Rb3WF6 (space group P4/mnc); r2SCAN+U; net moment: 0.30 μB/atom
Hf5Ru4Au intermetallic (space group P4/mmm); r²SCAN; interband ε2 (3 eV): 14; interband ε2 (5 eV): 13
scandium chromium nickel carbide Sc2Cr4Ni3C3 (space group C2/c); r²SCAN; electrons per atom (filled shells, C 2p): 3.2; band centre from the Fermi level (filled shells, C 2p): -4.37 eV
cesium silver lanthanum iodide Cs2AgLaI6 (space group P-3m1); r2SCAN+rVV10; volume: 43.7 Å³/atom
beryllium zinc hydride Be2ZnH6 (space group Ibam); r²SCAN; nearest neighbours (Be–H): 1.43 Å; nearest neighbours (Zn–H): 1.64 Å
Ag1 B2 F8 Na1 (space group R-3); r²SCAN; nearest neighbours (B–F): 1.40 Å; nearest neighbours (Na–F): 2.40 Å; nearest neighbours (Ag–F): 2.63 Å
K3TaTe2S2 (space group Fmm2); HSE; theoretical band gap: 2.37 eV
C18H20N2O4S2 (space group P-1); r2SCAN+rVV10; volume: 9.3 Å³/atom; vs experiment: volume = 10.05 Å³/atom (293 K, diffraction)
lithium tantalum niobium oxide Li2TaNbO4 (space group P-6m2); r²SCAN; hole mass (in the ab plane): 0.63 m_e; hole mass (along c): 2.9 m_e
magnesium zirconium tantalum nitride Mg2Zr3TaN6 (space group C2/m); r²SCAN; colour CIELAB (L*): 70; colour CIELAB (a*): 17; colour CIELAB (b*): 42; colour CIELAB (C*): 45
tantalum vanadium germanide TaVGe (space group Pnma); r²SCAN; mean Bader basin volume (Ta): 15.9 Å³; mean Bader basin volume (V): 11.3 Å³; mean Bader basin volume (Ge): 18.2 Å³
γ-SeO2 (space group Pmc21); r2SCAN+rVV10 shifted to the HSE06 gap; onset of direct absorption at 1 per μm: 5.45 eV; theoretical onset above band gap: 0.33 eV; onset of direct absorption at 10 per μm: 5.54 eV; direct absorption at 589 nm: 0.00 per μm; efficiency of an ideal solar cell 0.5 μm thick by direct absorption: 0.0 %